Computed values

Within MACE-MPA-0 (machine-learned potential), L12 TiPt3 (space group Pm-3m) is found to have a volume of 15 Å³/atom. Experimentally, it has a volume of 14.80 Å³/atom (diffraction).
Within DFT-PBEsol, the (100) face of V5GaAl2 (space group I4/mmm, tetragonal) (slab thickness = 3.7 Å) is found to have a surface energy of 2.1 J/m2.